Calculated properties

With HSE, we obtain for CoNi₂IrAl₄ (#47) a density of states within about 0.2 eV of the Fermi level of 0.227 states/eV per atom, a shear modulus (Hill average) of 103.5 GPa, a Young's modulus (Hill average) of 263.9 GPa, a Poisson's ratio (Hill average) of 0.275, a longitudinal speed of sound in a polycrystal of 6.383 km/s and a transverse speed of sound in a polycrystal of 3.557 km/s.
Calculations on Ag2CuAsTe4 (I-4) (+1% biaxial strain in the (110) plane) with DFT-LDA yield a density of states within about 0.2 eV of the Fermi level of 0.380 states/eV per atom, an energy relative to the unstrained cell of 1.452 meV/atom and a mean in-plane stress, positive in tension of 0.709 GPa.
With HSE, we obtain for Mn₃Ga (#225) a density of states within about 0.2 eV of the Fermi level of 0.317 states/eV per atom, a spin polarisation near the Fermi level of -9.25 % and a largest spin moment on one atom of 4.421 μB. Measurements on Mn3Ga (I4/mmm) find an ordered moment of 2 μB (powder, for Mn, neutron diffraction).
With r²SCAN, we obtain for Mo₆CuAg (#200) a density of states within about 0.2 eV of the Fermi level of 0.787 states/eV per atom.
With vdW-DF-cx, we obtain for HgGaSSe (R3m) a density of states within about 0.2 eV of the Fermi level of 0.563 states/eV per atom.
Calculations on FeSi (#221) (+2% biaxial strain in the (110) plane, other dimensions held) with GGA-PBEsol (remark: doubtful: the average over energy may be far from the value at the Fermi level itself, and can even change the other way) yield a density of states within about 0.2 eV of the Fermi level of 0.363 states/eV per atom.
Calculations on Rb₂In₂PbSn (#99) with r2SCAN+rVV10 (remark: doubtful) yield a density of states within about 0.2 eV of the Fermi level of 0.184 states/eV per atom.
With optPBE-vdW, we obtain for LaRhCo₂ (#166) a density of states within about 0.2 eV of the Fermi level of 1.355 states/eV per atom, a mean Fermi velocity of 1.992 10⁵ m/s, a spin polarisation near the Fermi level of -57.13 % and a largest spin moment on one atom of 0.983 μB.